BLYP run on RhAg₄ (space group I4/m, tetragonal), -1.2% uniaxial strain along [001] finished: cell volume per atom = 18 Å³/atom
HSE12 run on PtGe2 (space group Pnnm) finished: cell volume per atom = 17 Å³/atom [expt.: volume = 17.39 Å³/atom (diffraction)]
DFT-PBEsol run on ZrRuRh2B (space group P4/mmm) finished: resistivity ρ at 300 K = 31 micro-ohm cm
r2SCAN+D3(BJ)-ATM run on Sc₂SiSe (space group R3̄m, rhombohedral) finished: computed band gap = 0.0 eV
DFT-HSE06 run on CsSrBiBr6 (space group P312), +1.6% biaxial strain in the (11-20) plane finished: computed minimum direct band gap = 4.527 eV
HSE12 run on YZr₂Al (space group P4/mmm, tetragonal) finished: electronic DOS in a window of about ±0.2 eV centered on the Fermi energy = 0.681 states/eV per atom, GH = 45.75 GPa, Hill Young's modulus EH = 115.3 GPa, elastic stiffness c11 = 134.5 GPa, elastic stiffness c12 = 67.68 GPa, elastic stiffness c13 = 52.58 GPa
TPSS run on TiVSi₂ (space group Pmc2₁, orthorhombic) finished: cell volume per atom = 14 Å³/atom
DFT-r2SCAN run on Ag₃Cu (space group I4/mmm, tetragonal) finished: lattice parameter a = 3.987 Å, unit cell dimension c = 7.997 Å, crystallographic density Dx = 10.12 g/cc, mean nearest-neighbor separation = 2.819 Å
TPSS run on CoPt3 (space group Pm-3m), +3.6% shear strain between [110] and [001] finished: magnetization M = 0.7 μB/atom [expt.: unstrained Co0.25Pt0.75 (Pm-3m): saturation moment per atom = 0.7 μB]
DFT-PBEsol run on CsI₂ (space group C2/m, monoclinic), -2% biaxial strain in the (100) plane finished: computed minimum direct band gap = 1.689 eV
DFT-HSE06 run on SrMgGa₂ (space group R3m, rhombohedral) finished: electronic DOS in a window of about ±0.2 eV centered on the Fermi energy = 0.399 states/eV per atom, avg. Fermi velocity vF = 5.475 10⁵ m/s
AM05 run on TaRu₄CN₄ (space group P3m1, trigonal) (remark: doubtful: it includes the strain energy of another functional's geometry) finished: E_f = 0.3 eV per atom